Calculated properties

We ran LDA on SnGeSSe (space group Pmc21) and found that its volume is 22.6 Å³/atom.
We ran PBE on Sn4S6TeSe (space group R3m) and found that its volume is 26.6 Å³/atom.
When Te5Se (space group C2) is calculated with PET-OMat-S+D3(BJ) (machine-learned potential), the volume is 31.1 Å³/atom.
When thortveitite-type cadmium pyrovanadate is calculated with SevenNet-0 (machine-learned potential), the volume is 14.9 Å³/atom. Experimentally, Cd2V2O7 (P-1) has a volume of 12.79 Å³/atom (296 K, diffraction).